First-principles data

strontium calcium mercury arsenide (SrCaHgAs2) (space group Cmc2_1), (010) surface, t_film = 17.0 Å by PBEsol => electron affinity 2.49 eV
Ti3FeIr2 (space group P4/mmm), (110) surface, 4.1 Å film by r²SCAN+SOC => net moment 0.30 μB per atom
cadmium mercury zinc telluride (CdHgZn3Te5) (space group Cm) by HLE16 => mean electron mass 0.12 electron masses
Y2ZnAl3 intermetallic (space group Fmmm), neutral zinc vacancy (V_Zn), supercell size: 36 atoms, reference: pure elements by PBEsol (remark: doubtful) => defect formation energy 1.80 eV
IrPTe(001) (space group P2_13), t_film = 12.0 Å by HSE06 => theoretical band gap 0.86 eV
Mo3InS3 (space group P63/m), (0001) surface, 11.1 Å film by r²SCAN => mean distance to the nearest neighbour 2.538 Å, distance between the film's outermost nuclei 8.922 Å, shortest distance between two atoms 2.423 Å
Ni5Al3 (space group Cmmm), Cu substituting for Al (next to 4 Al and 8 Ni), 1 in 12 by HSE06 => density of states within about 0.4 eV of the Fermi level 0.245 states/eV per atom
hafnium tantalum carbide (HfTa3C4) (space group Cmmm), neutral oxygen at an interstitial site (O_i), 32 atoms per supercell by r²SCAN => largest shift of a host atom 0.387 Å
La4Pt3AuGe8 (space group Cm) by PBEsol => volume 20.9 Å³ per atom
Na3PS4 (space group Pmn21) by HSE06 => volume 26.0 Å³ per atom [experiment: Na3PS4 (P-421c): volume = 21.44 Å³/atom (300 K, diffraction)]
Y2Si3Ge3 (space group C2/m) by r²SCAN+SOC (remark: doubtful: it includes the strain energy of another functional's geometry) => energy of formation -0.41 eV per atom
WMoSeTe3 (space group Pmn2_1), 2D sheet, 2L by HSE06 => theoretical smallest direct gap 1.259 eV
TiNb3B4 (space group Pmm2), Ga substituting for B (site 4 of 4), 1 in 16 by r²SCAN => density of states within about 0.4 eV of the Fermi level 0.287 states/eV per atom
TiCrIr6 intermetallic (space group P-6m2) by HSE06 (remark: doubtful: a missing or small moment may come from starting with too little spin, or none) => density of states within about 0.4 eV of the Fermi level 0.401 states/eV per atom
VCoPtPd intermetallic (space group I-4m2), (100) surface, t_film = 9.3 Å by PBEsol (remark: doubtful) => mean distance to the nearest neighbour 2.570 Å, distance between the film's outermost nuclei 7.629 Å, shortest distance between two atoms 2.522 Å
Ca2HfIr3 intermetallic (space group P6_3/mmc), (10-10) surface, t_film = 9.8 Å by HSE06 (remark: doubtful) => density of states within about 0.2 eV of the Fermi level 0.501 states/eV per atom
barium strontium tantalum oxide (BaSrTa2O7) (space group Immm), nitrogen replacing oxygen (N_O) (site 4 of 5), substitution level 1/28 by HSE06 => theoretical widest gap near the Fermi level 2.422 eV, theoretical gap between filled and empty levels 2.422 eV, net spin moment of the cell 1 μB, largest spin moment on one atom 0.670 μB
Zr3Ru2Si4 (space group C2/m), (010) surface, 8.0 Å film by HSE06 => density of states within about 0.2 eV of the Fermi level 0.443 states/eV per atom
Zr2N2S(11-20) (space group P-3m1), t_film = 3.6 Å by LDA (remark: doubtful: it includes the strain energy of another functional's geometry) => surface energy 1.76 J/m²
alpha-TeO2(100), t_film = 9.7 Å by r²SCAN => electron affinity 2.67 eV
PrCd2 intermetallic, slab model of the (10-10) surface, roughly 9 angstroms thick by MGGAC => density of states within about 0.2 eV of the Fermi level 1.119 states/eV per atom, spin polarisation near the Fermi level 30.45 %, largest spin moment on one atom 2.407 μB
magnesium cadmium chloride (MgCd2Cl6), 2D sheet by MS1 => ionization potential 8.24 eV
tin bismuth telluride (Sn4BiTe5) (space group I4/m), (110) surface, t_film = 14.1 Å by HSE06 (remark: doubtful) => density of states within about 0.2 eV of the Fermi level 0.377 states/eV per atom
cesium copper chromium telluride (Cs2Cu2CrTe4) (space group C2/m) by AM05 => density of states within about 0.4 eV of the Fermi level 0.449 states/eV per atom, spin polarisation near the Fermi level 20.20 %, largest spin moment on one atom 3.179 μB
TaMn5Al4 (space group P4/mmm) by r²SCAN => largest spin moment on one atom 3.204 μB
H4NCl (space group P-43m) by vdW-DF3-opt2 => bulk modulus 28 GPa [experiment: H4NCl (solid, Pm-3m): bulk modulus = 17.8 GPa (293 K, cubic, from single-crystal elastic constants)]
ZrTa2Al4 intermetallic (space group I4/mmm) by EAM (force field) => lowest optical phonon at the zone centre (negative if imaginary) 57.05 cm⁻¹
HfPd4In3 intermetallic (space group I4/mmm), (100) surface, t_film = 11.6 Å by HISS => work function 4.58 eV
Mn4GaAl3 intermetallic (space group Pmmm), neutral aluminum-on-manganese antisite defect (Al_Mn) (next to 6 Al, 2 Ga and 4 Mn), 32 atoms per supercell by HSE06 => density of states within about 0.4 eV of the Fermi level 0.337 states/eV per atom, spin polarisation near the Fermi level -38.85 %, net spin moment of the cell 50.6 μB, largest spin moment on one atom 3.741 μB
Cs3BAs2 (space group C2/c) by r²SCAN+SOC (remark: doubtful: it includes the strain energy of another functional's geometry) => energy of formation -0.55 eV per atom
La2Lu2Te2SeS (space group P2/m) by SOGGA => density of states within about 0.4 eV of the Fermi level 0.446 states/eV per atom, energy of mixing from La4Te2SeS and Lu4Te2SeS in the P2/m structure 63.69 meV/atom
silver manganese iodide (Ag2MnI4) (space group P-42m), gallium replacing manganese (Ga_Mn), substitution level 1/4 by rVV10 => net spin moment of the cell 14 μB, largest spin moment on one atom 4.335 μB